{"formula": "wolframite-type ScTaO4", "sg": "P2/c", "case": "(001) surface, 5.1 Å film", "xc": "GGA-PBEsol", "ionization potential [eV]": 6.67}
{"formula": "InGaAlP3", "sg": "C2221", "xc": "GGA-PBEsol", "V/N [Å3/atom]": 21.9}
{"formula": "tetragonal SnSiO4", "sg": "#109", "xc": "MACE-MPA-0+D3(BJ) (machine-learned potential)", "c44 [GPa]": 107.8, "maximum zone-centre phonon frequency ω_max of the modelled cell [cm⁻¹]": 865.5, "ν_H": 0.320, "longitudinal sound speed in the polycrystalline material [km/s]": 7.674, "polycrystalline transverse sound velocity [km/s]": 3.952, "Debye temperature derived from elastic moduli [K]": 608.9}
{"formula": "(110) orthorhombic LiSi2N3 surface", "sg": "#36", "case": "t_film = 9.2 Å", "xc": "GGA-PBEsol", "calculated E_g^dir [eV]": 3.885}
{"formula": "B2 KCl", "sg": "Pm-3m", "case": "(110) surface, 13.2 Å film", "xc": "r²SCAN", "electron affinity [eV]": 0.73, "measured": "KCl (Fm-3m): electron affinity = 0.6 eV (published photoelectric threshold minus luminescence-excitation gap)"}
{"formula": "rhombohedral PtTe", "sg": "#166", "case": "gallium-on-platinum substitution (GaPt), 1 out of 14", "xc": "PBE+D3(BJ)", "average DOS within approximately ±0.4 eV of the Fermi level [states/eV per atom]": 0.472}
{"formula": "(010) orthorhombic Ga3P2As surface", "sg": "#44", "case": "t_film = 5.9 Å", "xc": "HSE06@PBE", "calculated E_g [eV]": 0.90}
{"formula": "(110) tetragonal RuNi surface", "sg": "#123", "case": "t_film = 12.8 Å", "xc": "PW91", "calculated E_g [eV]": 0.00}
{"formula": "(11-20) rhombohedral BAlAsSb surface", "sg": "#160", "case": "t_film = 7.7 Å", "xc": "GGA-PBEsol", "ionization potential [eV]": 5.00}
{"formula": "WTiTe3Se", "case": "freestanding sheet", "xc": "GGA-PBE", "heat of formation [eV per atom]": -0.35}
{"formula": "monoclinic ScAlN2", "sg": "#8", "xc": "SevenNet-0 (machine-learned potential)", "V/N [Å3/atom]": 10.2}
{"formula": "Li2RuSb2", "sg": "Cmcm", "xc": "GGA-PBEsol", "remark": "without LO-TO splitting", "ω_max(Γ) [cm⁻¹]": 318}
{"formula": "(11-20) rhombohedral YLuSe2F2 surface", "sg": "#166", "case": "t_film = 6.1 Å", "xc": "GGA-PBE", "ionization potential [eV]": 4.85}
{"formula": "trigonal AlGaI6O18", "sg": "#143", "xc": "GGA-PBEsol", "V/N [Å3/atom]": 14.0}
{"formula": "(10-10) trigonal Cd3SSe2 surface", "sg": "#164", "case": "t_film = 6.8 Å", "xc": "GGA-PBEsol", "surface energy [J/m2]": 0.59}
{"formula": "HfSiO4", "sg": "F-43m", "case": "neutral O vacancy, 24-atom cell, from the pure elements", "xc": "r²SCAN", "remark": "doubtful: it includes the strain energy of another functional's geometry", "ΔE_f [eV]": 6.45}
{"formula": "(0001) β-trisilicon tetranitride surface", "sg": "#176", "case": "t_film = 7.3 Å", "xc": "HSE06@PBE", "electron affinity [eV]": 3.34, "measured": "Si3N4 (amorphous): electron affinity = 2 eV"}
{"formula": "TiNbP2", "sg": "Imm2", "xc": "GGA-PBE", "remark": "without LO-TO splitting", "ω_max(Γ) [cm⁻¹]": 373}
{"formula": "(11-20) trigonal MgHg2S3 surface", "sg": "#156", "case": "t_film = 4.1 Å", "xc": "r²SCAN", "surface energy [J/m2]": 0.30}
{"formula": "orthorhombic Ni3PtPd2Au2", "sg": "#42", "xc": "revPBE", "remark": "doubtful: it includes the strain energy of another functional's geometry", "ΔE_mix vs. Pmm2 Pt2PdAu and Pmm2 Ni2PdAu [meV atom⁻¹]": -24.20}
{"formula": "C3Si3N8", "sg": "Pm", "case": "neutral Si-on-C antisite (site 1 of 3), 42-atom cell", "xc": "PBE+D4", "calculated max. energy gap near E_F [eV]": 2.390, "calculated electronic gap between occupied and empty levels [eV]": 2.390}
{"formula": "diamond (carbon)", "case": "(110) facet, d_slab = 7.5 Å, hydrogen termination", "xc": "GGA-PBEsol", "electron affinity [eV]": 1.01}
{"formula": "(100) monoclinic aluminum orthoniobate surface", "sg": "#12", "case": "t_film = 17.4 Å", "xc": "r²SCAN", "remark": "doubtful: it includes the strain energy of another functional's geometry", "surface energy [J/m2]": 1.61}
{"formula": "tetragonal silicon(IV) oxide", "sg": "#141", "case": "nitrogen-on-oxygen substitution (NO), with 25% nitrogen", "xc": "GGA-PBE", "cell length a [Å]": 3.576, "lattice constant c [Å]": 8.678, "mean dopant-site bond length (CN = 3) [Å]": 1.834, "relative variation of the volume per atom [%]": 3.279}
{"formula": "(110) tetragonal HfCd surface", "sg": "#129", "case": "t_film = 4.3 Å", "xc": "GGA-PBE", "average DOS within approximately ±0.2 eV of the Fermi level [states/eV per atom]": 0.942}
{"formula": "La2YAlO6", "sg": "P21", "xc": "RPBE", "orientationally averaged effective hole mass (harmonic average) [m0]": 1.855}
{"formula": "hexagonal InAlS3", "sg": "#194", "case": "neutral aluminum monovacancy (VAl), supercell size: 30 atoms", "xc": "LDA", "remark": "doubtful", "net spin magnetic moment per cell [μB]": 0.204, "largest local spin magnetic moment μ_spin [μB]": 0.021}
{"formula": "tetragonal Ti3Pd5", "sg": "#123", "case": "gold-on-palladium substitution (AuPd) (next to 5 Pd and 5 Ti), 1 out of 20", "xc": "GGA-PBE", "cell length a [Å]": 3.311, "lattice constant c [Å]": 11.51, "mean dopant-site bond length (CN = 10) [Å]": 2.797, "relative variation of the volume per atom [%]": 0.507}
{"formula": "tungsten(IV) sulfide", "case": "neutral tungsten monovacancy (VW) in a sheet, supercell size: 36 atoms", "xc": "revPBE", "calculated max. energy gap near E_F [eV]": 0.670, "calculated electronic gap between occupied and empty levels [eV]": 0.274}
{"formula": "monoclinic TaNbAl6", "sg": "#12", "case": "mercury-on-aluminum substitution (HgAl) (next to 8 Al, 2 Nb and 2 Ta), 1 out of 36", "xc": "r²SCAN", "average DOS within approximately ±0.4 eV of the Fermi level [states/eV per atom]": 0.165}
{"formula": "InGaN2", "sg": "Pmn21", "xc": "PET-OMat-S (machine-learned potential)", "heat of formation [eV per atom]": -0.20}
{"formula": "Y3Sc2AlN6", "sg": "P3m1", "case": "neutral Sc-on-Y antisite (site 2 of 3), 36-atom cell", "xc": "r²SCAN", "calculated max. energy gap near E_F [eV]": 0.604, "calculated electronic gap between occupied and empty levels [eV]": 0.604}